DFT results

Ag15P4S16Cl3 (#220), -3% biaxial strain in the (110) plane by DFT-HSE06 -> cell volume per atom 21.7 Å^3/atom; vs measured: unstrained Ag15P4S16Cl3 (I-43d): volume = 21.49 Å³/atom (diffraction)
Sc5Ag4Cd (#123) by MACE-MPA-0 (machine-learned potential) -> cell volume per atom 20.8 Å^3/atom
C12H12N2Te2 (#2), at 3 GPa by DFT (LDA) -> cell volume per atom 9.2 Å^3/atom; vs measured: C12H12N2Te2 (P-1) at ambient pressure: volume = 11.63 Å³/atom (93 K, diffraction)
RbAuCl4 (C2/c) by MACE-MPA-0 (machine-learned potential) -> cell volume per atom 32.5 Å^3/atom; vs measured: volume = 29.33 Å³/atom (diffraction)
thortveitite-type Mg2As2O7, +1% uniaxial strain along [010] by DFT-PBEsol -> cell volume per atom 11.9 Å^3/atom; vs measured: unstrained Mg2As2O7 (C2/m): volume = 11.77 Å³/atom (diffraction)
Sc2Te3 (#70), +0.5% biaxial strain in the (100) plane by DFT-r2SCAN -> cell volume per atom 30.6 Å^3/atom; vs measured: unstrained Sc2Te3 (Fddd): volume = 29.41 Å³/atom (298 K, diffraction)
Mn2CrTiS6 (R3) by DFT-PBEsol (remark: not the ground state) -> cell volume per atom 15.3 Å^3/atom
Y3Pd2Al7 (#166) by DFT-PBEsol -> cell volume per atom 18.5 Å^3/atom
Nb4W2Mo3 (#164) by DFT-PBEsol -> cell volume per atom 16.3 Å^3/atom
Hf2TaZrS8 (#156) by vdW-DF-C09 -> cell volume per atom 20.4 Å^3/atom
Ag2HgPbSe4 (Pmn21) by SevenNet-0 (machine-learned potential) -> cell volume per atom 30.1 Å^3/atom
MgLaPd2 (#166) by DFT-PBEsol -> cell volume per atom 21.1 Å^3/atom
Ta5NbMo6 (#71) by DFT-r2SCAN -> cell volume per atom 16.7 Å^3/atom
CuAgGa2Se4 (#39) by DFT-PBEsol -> cell volume per atom 23.1 Å^3/atom
Cu2CdSnSeTe3 (Cm), -1% uniaxial strain along [100] by DFT-r2SCAN -> cell volume per atom 28.7 Å^3/atom
Ba2ScTaO6 (#25) by MACE-MPA-0+D3(BJ) (machine-learned potential) -> cell volume per atom 14.3 Å^3/atom
InWN3 (Pmc21), +3% biaxial strain in the (001) plane by DFT-PBEsol -> cell volume per atom 12.7 Å^3/atom
Li4RhO4 (#87) by DFT-r2SCAN -> cell volume per atom 10.4 Å^3/atom
CuS (P3m1) by DFT-PBEsol -> cell volume per atom 16.9 Å^3/atom; vs measured: CuS (P63/mmc): volume = 16.82 Å³/atom (55 K, diffraction)
SrHgGeSe4 (Ama2) by PET-OMat-S (machine-learned potential) -> cell volume per atom 29.4 Å^3/atom; vs measured: volume = 27.61 Å³/atom (293 K, diffraction)
PbZrN2 (#166) by DFT-r2SCAN -> cell volume per atom 14.8 Å^3/atom
Ga2AlP2As (#25) by DFT-PBEsol -> cell volume per atom 21.0 Å^3/atom
RaAgSCl (#129) by DFT-r2SCAN -> cell volume per atom 26.8 Å^3/atom
Ta3FePt (#67) by MACE-MPA-0 (machine-learned potential) -> cell volume per atom 16.3 Å^3/atom
Al3B3N5Sb (#8) by r2SCAN+D3(BJ) -> cell volume per atom 14.6 Å^3/atom
MnCo2Al5 (#139) by PET-OMat-S (machine-learned potential) -> cell volume per atom 13.1 Å^3/atom
SiSb4Se7 (P-3m1) by rev-vdW-DF2 -> cell volume per atom 26.0 Å^3/atom
BClBrI (#11) by HSE06+D3 -> cell volume per atom 36.7 Å^3/atom
ordered Ga0.875Al0.125Te0.125Se0.875 (#156) by rev-vdW-DF2 -> cell volume per atom 25.7 Å^3/atom
Sr3CdO4 (#221) by DFT (LDA) -> cell volume per atom 15.3 Å^3/atom
Ga4Al3P2As5 (#44), at 1 GPa by DFT-PBEsol -> cell volume per atom 21.7 Å^3/atom
ZnSc4As4S (#160), -1% uniaxial strain along [11-20] by DFT-r2SCAN -> cell volume per atom 26.7 Å^3/atom